Computed values

Calculations on Li2PbNb2O7 (No. 139) with TASK yield a conduction-band effective mass of 0.49 m₀.
Calculations on Ag2Cr2O7 (C2/m) with SevenNet-0 (machine-learned potential) (remark: without LO-TO splitting) yield a top zone-centre optical mode of 874 cm^-1.
Calculations on KCa2BiO5 (No. 71) with r2SCAN meta-GGA yield a conduction-band effective mass of 0.59 m₀.
Calculations on beta-quartz silicon dioxide (+0.8% uniaxial deformation along [0001]) with DFT (PBEsol) yield an average volume per atom of 13.8 Å3/atom. Experiment gives unstrained SiO2 (P6222) a volume of 13.23 Å³/atom (diffraction).
Calculations on In3BSb4 (No. 38) with MACE-MPA-0 (machine-learned potential) yield a GH of 15.96 GPa, an E_VRH of 42.95 GPa, a Poisson's ratio νH in the Hill approximation of 0.346, an empirical Vickers hardness estimate of 2.410 GPa, a vL (polycrystal) of 3.477 km s⁻¹ and an isotropic aggregate VS of 1.689 km s⁻¹.
With DFT (PBEsol), we obtain for xenotime-type scandium orthophosphate (+0.8% uniaxial deformation along [100]) (remark: doubtful) a conduction-band effective mass of 3.72 m₀.
Calculations on C16H6Cl2N4 (No. 14) (at 1 GPa) with PET-OMAD-S+D3(BJ) (machine-learned potential) yield a wavenumber of the lowest-lying optical phonon at the Brillouin zone centre (negative if imaginary) of 21.68 cm^-1.
With r2SCAN meta-GGA, we obtain for Ti5Al2CN2 (No. 166) an a-axis lattice constant of 3.017 angstrom, a unit-cell edge length c of 48.16 angstrom, a ρ of 4.375 g/cm3 and a mean distance to the closest neighbouring atom of 2.233 angstrom.